First-principles data

Crystal & Symmetry & System & Method & Result & experiment \\
\hline
intermetallic LaCu2Al3 & P6/mmm & - & r²SCAN & mass density 5.466 g/cm³; mean nearest-neighbor separation 2.677 angstrom; lattice parameter a 5.449 angstrom; unit cell dimension c 4.099 angstrom; ⟨d_NN⟩ (Cu site, 6-fold coordination) 2.583 angstrom & - \\
Mg2AuCu & P4/mmm & - & r²SCAN & mass density 7.828 g/cm³; mean nearest-neighbor separation 2.774 angstrom; lattice parameter a 4.445 angstrom; unit cell dimension c 3.318 angstrom; ⟨d_NN⟩ (Cu site, 8-fold coordination) 2.774 angstrom & - \\
intermetallic Y2ZrCu3 & P-3m1 & - & r²SCAN & mass density 6.521 g/cm³; mean nearest-neighbor separation 2.837 angstrom; lattice parameter a 4.780 angstrom; unit cell dimension c 5.915 angstrom; mean first-shell distance ⟨R⟩ for the Cu site 3.077 angstrom & - \\
SnMgSSe & C2/m & - & HSE06 & mass density 4.632 g/cm³; mean nearest-neighbor separation 2.631 angstrom; lattice parameter a 13.97 angstrom; b-axis lattice constant 3.925 angstrom; unit cell dimension c 6.688 angstrom; β (conventional cell) 96.48 ° & - \\
CdSnSSe & R-3m & - & r²SCAN & mass density 5.965 g/cm³; mean nearest-neighbor separation 2.836 angstrom; lattice parameter a 4.085 angstrom; unit cell dimension c 39.55 angstrom; ⟨d_NN⟩ (Cd site, 6-fold coordination) 2.814 angstrom & - \\
ordered InTe0.5Se0.5 & P1 & - & rVV10 & mass density 5.847 g/cm³; mean nearest-neighbor separation 2.806 angstrom; average nearest-neighbor distance around Se (CN = 3) 2.774 angstrom; average nearest-neighbor distance around Te (CN = 3) 2.926 angstrom & - \\
In6PAs5 & C222 & - & r²SCAN & mass density 5.406 g/cm³; mean nearest-neighbor separation 2.613 angstrom; lattice parameter a 6.075 angstrom; b-axis lattice constant 18.22 angstrom; unit cell dimension c 6.075 angstrom; ⟨d_NN⟩ (In site, 4-fold coordination) 2.630 angstrom & - \\
Sc3Y2GaN6 & P3m1 & - & r²SCAN & mass density 4.477 g/cm³; mean nearest-neighbor separation 2.135 angstrom; lattice parameter a 3.824 angstrom; unit cell dimension c 13.66 angstrom; ⟨d_NN⟩ (Y site, 4-fold coordination) 2.249 angstrom & - \\
InGaAl2AsPSb2 & P1 & - & HSE06 & mass density 4.597 g/cm³; mean nearest-neighbor separation 2.511 angstrom; lattice parameter a 5.948 angstrom; b-axis lattice constant 5.968 angstrom; unit cell dimension c 5.982 angstrom; average nearest-neighbor distance around P (CN = 4) 2.477 angstrom & - \\
InB3P2Sb2 & C2 & - & r²SCAN & mass density 5.293 g/cm³; mean nearest-neighbor separation 2.137 angstrom; lattice parameter a 11.36 angstrom; b-axis lattice constant 5.247 angstrom; unit cell dimension c 5.285 angstrom; β (conventional cell) 115.6 ° & - \\
CsLuS2 (cesium lutetium sulfide) & R-3m & - & PBEsol & mass density 5.779 g/cm³; mean nearest-neighbor separation 2.870 angstrom; lattice parameter a 3.951 angstrom; ⟨d_NN⟩ (Lu site, 6-fold coordination) 2.693 angstrom & a = 3.98, c = 23.91 Å \\
LiRbTeI6 & P312 & - & r²SCAN & mass density 3.927 g/cm³; mean nearest-neighbor separation 3.049 angstrom; lattice parameter a 7.649 angstrom; unit cell dimension c 8.190 angstrom; ⟨d_NN⟩ (I site, 2-fold coordination) 2.974 angstrom & - \\
intermetallic CaScAu2Ga2 & P-3m1 & - & r²SCAN & mass density 8.505 g/cm³; mean nearest-neighbor separation 2.761 angstrom; lattice parameter a 4.473 angstrom; unit cell dimension c 6.968 angstrom; ⟨d_NN⟩ (Ca site, 14-fold coordination) 3.311 angstrom & - \\
intermetallic Ca3ZnAl3Ga2 & P-62m & - & r²SCAN & mass density 3.534 g/cm³; mean nearest-neighbor separation 2.839 angstrom; lattice parameter a 7.145 angstrom; unit cell dimension c 4.315 angstrom; ⟨d_NN⟩ (Ga site, 9-fold coordination) 2.955 angstrom & - \\
intermetallic MoCu2 & R-3m & - & r²SCAN & mass density 9.365 g/cm³; mean nearest-neighbor separation 2.577 angstrom; lattice parameter a 2.635 angstrom; unit cell dimension c 19.73 angstrom; ⟨d_NN⟩ (Cu site, 12-fold coordination) 2.637 angstrom & - \\
Ti2PtSi2 (titanium platinum silicide) & P4/mbm & - & r²SCAN & mass density 7.844 g/cm³; mean nearest-neighbor separation 2.449 angstrom; lattice parameter a 6.196 angstrom; unit cell dimension c 3.827 angstrom; ⟨d_NN⟩ (Pt site, 4-fold coordination) 2.422 angstrom & - \\
Ga2In2P3As & R3m & - & r²SCAN & mass density 4.718 g/cm³; mean nearest-neighbor separation 2.451 angstrom; lattice parameter a 4.053 angstrom; unit cell dimension c 39.85 angstrom; ⟨d_NN⟩ (As site, 4-fold coordination) 2.469 angstrom & - \\
Cs3Br2Cl & Cmcm & - & r²SCAN & mass density 3.517 g/cm³; mean nearest-neighbor separation 3.574 angstrom; lattice parameter a 14.93 angstrom; b-axis lattice constant 8.586 angstrom; unit cell dimension c 8.752 angstrom; average nearest-neighbor distance around Cl (CN = 6) 3.551 angstrom & - \\
15R-zinc(II) sulfide & - & +3% isotropic strain within the (0001) plane & r²SCAN & mass density 3.962 g/cm³; mean nearest-neighbor separation 2.345 angstrom; smallest first-neighbour distance of sulfur 2.342 angstrom; maximum distance from S to its first-shell neighbors 2.377 angstrom; perpendicular strain ε_⊥ along the (0001) normal -1.725 % & unstrained ZnS (hexagonal, P63mc): density = 4.087 g/cm³ (298 K) \\
intermetallic Sc6Co2NiPt3 & I4mm & - & PBEsol & mass density 8.849 g/cm³; mean nearest-neighbor separation 2.730 angstrom; lattice parameter a 4.496 angstrom; unit cell dimension c 19.16 angstrom; average nearest-neighbor distance around Ni (CN = 8) 2.764 angstrom; average nearest-neighbor distance around Pt (CN = 8) 2.791 angstrom & - \\
Zn5CdSe6 & P31m & - & r²SCAN & mass density 5.337 g/cm³; mean nearest-neighbor separation 2.466 angstrom; lattice parameter a 7.023 angstrom; unit cell dimension c 6.652 angstrom; average nearest-neighbor distance around Cd (CN = 4) 2.637 angstrom; average nearest-neighbor distance around Zn (CN = 4) 2.459 angstrom & - \\
BaIn4GeSi2 & P4/mmm & - & PBEsol & mass density 5.960 g/cm³; mean nearest-neighbor separation 2.834 angstrom; lattice parameter a 4.561 angstrom; unit cell dimension c 9.715 angstrom; ⟨d_NN⟩ (In site, 4-fold coordination) 2.931 angstrom & - \\
TiMoGe (titanium molybdenum germanide) & Pmm2 & - & r²SCAN & mass density 7.684 g/cm³; mean nearest-neighbor separation 2.600 angstrom; lattice parameter a 3.313 angstrom; b-axis lattice constant 4.045 angstrom; unit cell dimension c 6.981 angstrom; mean first-shell distance ⟨R⟩ for the Mo site 2.652 angstrom & - \\
KRhO2 & P-3m1 & - & HSE06 & mass density 5.670 g/cm³; mean nearest-neighbor separation 2.225 angstrom; lattice parameter a 3.132 angstrom; unit cell dimension c 5.998 angstrom; ⟨d_NN⟩ (O site, 3-fold coordination) 2.071 angstrom & - \\
Cu2HgPbS4 (copper mercury lead sulfide) & I-42m & - & r²SCAN & mass density 6.200 g/cm³; mean nearest-neighbor separation 2.371 angstrom; lattice parameter a 5.627 angstrom; unit cell dimension c 11.22 angstrom; ⟨d_NN⟩ (Pb site, 4-fold coordination) 2.604 angstrom & - \\
Mg4ZnCdO6 (magnesium zinc cadmium oxide) & C2/m & - & r²SCAN & mass density 5.119 g/cm³; mean nearest-neighbor separation 2.111 angstrom; lattice parameter a 15.89 angstrom; b-axis lattice constant 3.038 angstrom; unit cell dimension c 5.282 angstrom; β (conventional cell) 109.2 ° & - \\
Hg2SSe & P-4m2 & - & r²SCAN & mass density 7.660 g/cm³; mean nearest-neighbor separation 2.611 angstrom; lattice parameter a 4.284 angstrom; unit cell dimension c 12.10 angstrom; ⟨d_NN⟩ (Hg site, 4-fold coordination) 2.623 angstrom & - \\
Ca3P2O8 & C2/m & - & r²SCAN & mass density 3.480 g/cm³; mean nearest-neighbor separation 1.714 angstrom; lattice parameter a 9.084 angstrom; b-axis lattice constant 5.245 angstrom; unit cell dimension c 6.911 angstrom; β (conventional cell) 116.0 ° & Ca3P2O8 (phase not stated): density = 3.14 g/cm³ (given as specific gravity) \\
MgCs2ICl3 & Immm & - & r²SCAN & mass density 3.421 g/cm³; mean nearest-neighbor separation 2.846 angstrom; lattice parameter a 5.115 angstrom; b-axis lattice constant 5.752 angstrom; unit cell dimension c 17.27 angstrom; mean nearest-neighbour distance of Cl 2.532 angstrom & - \\
Sc3AlO (scandium aluminum oxide) & Pmmm & - & r²SCAN & mass density 3.446 g/cm³; mean nearest-neighbor separation 2.365 angstrom; lattice parameter a 3.276 angstrom; b-axis lattice constant 4.248 angstrom; unit cell dimension c 6.159 angstrom; ⟨d_NN⟩ (Al site, 12-fold coordination) 3.121 angstrom & - \\
Sr3GeO & Imma & - & HSE06 & mass density 4.533 g/cm³; mean nearest-neighbor separation 2.675 angstrom; lattice parameter a 7.124 angstrom; b-axis lattice constant 10.10 angstrom; unit cell dimension c 7.159 angstrom; average nearest-neighbor distance around Ge (CN = 12) 3.579 angstrom & - \\
HgNaSbTe4 & I-4 & - & r²SCAN & mass density 5.013 g/cm³; mean nearest-neighbor separation 2.805 angstrom; lattice parameter a 7.196 angstrom; unit cell dimension c 10.95 angstrom; ⟨d_NN⟩ (Te site, 3-fold coordination) 2.893 angstrom & - \\